DFT results

Crystal, Symmetry, Theory, Remark, Highest Γ-point phonon frequency [cm⁻¹], observed
InN2Sc, "R-3m, #166", DFT-PBE, without LO-TO splitting, 594, -
vacancy-ordered double perovskite Rb2TeCl6, Fm-3m, DFT-PBE, without LO-TO splitting, 277, "highest zone-centre phonon = 300 cm⁻¹ (powder, Raman)"